formula & symmetry & case & method & remark & work function [eV] & measured \\
\hline
Nb$_{2}$Co$_{7}$ & - & (001) slab, thickness ~12 Å, Cu replacing the outermost Co atoms & hybrid DFT (HSE06) & doubtful & 4.68 & - \\
(100) Ta$_{4}$Mo surface & I4/m & 14.6 Å thick film & DFT-PBEsol & - & 4.10 & - \\
(110) Hf$_{2}$AgCu surface & P4mm & 14.1 Å thick film & BLYP & - & 3.89 & - \\
(010) RhCu$_{5}$Al$_{6}$ surface & Cmmm & 18.9 Å thick film & hybrid DFT (HSE06) & - & 4.71 & - \\
TiTe$_{2}$ & P6$_{3}$mc & freestanding sheet, 1 monolayer & HSE12s+SOC & doubtful & 4.72 & TiTe2 (1T-CdI2 type, P-3m1): work function = 5.5 eV ((001) face, very-low-energy electron diffraction) \\
(110) MnPtCuAl surface & F-43m & 4.2 Å thick film & PBEsol+SOC & - & 4.47 & - \\
LaYCo2 & Amm2 & (010) surface, 8.0 Å film & optB86b-vdW & - & 3.15 & - \\
CaRu2Ga3 & Cmcm & (110) surface, 12.1 Å film & hybrid DFT (HSE06) & - & 3.82 & - \\
(11-20) Ca$_{2}$LaAg$_{2}$Ge$_{2}$ surface & R-3m & 11.4 Å thick film & DFT-PBEsol & - & 3.32 & - \\
(11-20) CoPt$_{2}$Ni surface & R-3m & 5.3 Å thick film & DFT-PBEsol & - & 5.05 & - \\
(110) V$_{3}$W$_{5}$ surface & P4/mmm & 8.7 Å thick film & DFT-PBEsol & - & 4.85 & - \\
(100) CaMg$_{5}$La$_{2}$ surface & I4/mmm & 5.0 Å thick film & DFT-PBEsol & doubtful: the cells may differ in a second way, such as a distortion that only some of them made, so their differences needn't come from the stated change & 3.21 & - \\
(100) GdFe$_{2}$B$_{2}$ surface & I4/mmm & 3.6 Å thick film & hybrid DFT (HSE06) & - & 2.82 & - \\
(110) Nb$_{5}$IrRh$_{4}$ surface & P4/mmm & 8.0 Å thick film & DFT (r2SCAN) & - & 4.39 & - \\
(101) SrCo$_{2}$Sb$_{2}$ surface & I4/mmm & 4.0 Å thick film & r2SCAN+rVV10 & - & 4.52 & - \\
(010) La$_{5}$Sn$_{2}$Ge surface & Pbam & 6.3 Å thick film & DFT (r2SCAN) & - & 2.47 & - \\